Calculated properties

[DFT-r2SCAN] Mn4Co2GeSi [P-4m2]: total magnetic moment per atom = 0.25 Bohr magnetons per atom
[DFT-r2SCAN] Sc2TaGe2 [P4/mbm, #127]: total magnetic moment per atom = 0.00 Bohr magnetons per atom
[r²SCAN+U] Ce6AmO12 [R-3]: total magnetic moment per atom = 0.47 Bohr magnetons per atom
[DFT-r2SCAN] Ni8P [I4/mmm, #139]: total magnetic moment per atom = 0.45 Bohr magnetons per atom
[DFT-r2SCAN] Ca2Ru2Zn15 [R-3m, #166]: total magnetic moment per atom = 0.00 Bohr magnetons per atom
[r²SCAN+rVV10] K3AcNp2Te6 [C2/m, #12]: total magnetic moment per atom = 0.67 Bohr magnetons per atom
[DFT-r2SCAN] Zr3Zn2O [P4132, #213]: total magnetic moment per atom = 0.10 Bohr magnetons per atom
[r²SCAN+U] Ag2FeAlO4 [P-3m1]: total magnetic moment per atom = 0.00 Bohr magnetons per atom
[r²SCAN+U] CsCr(SO4)2 [P-3, #147]: total magnetic moment per atom = 0.25 Bohr magnetons per atom [expt.: saturation moment per atom 0.25 μB (powder, 1.8 K, magnetisation against field)]
[DFT-r2SCAN] TiCo3Ir2Al2 [P-4m2, #115]: total magnetic moment per atom = 0.59 Bohr magnetons per atom
[r²SCAN+rVV10] Pa2Br8Cl [C2/m, #12]: total magnetic moment per atom = 0.09 Bohr magnetons per atom
[DFT-r2SCAN] MgNiIrGa [F-43m, #216]: total magnetic moment per atom = 0.08 Bohr magnetons per atom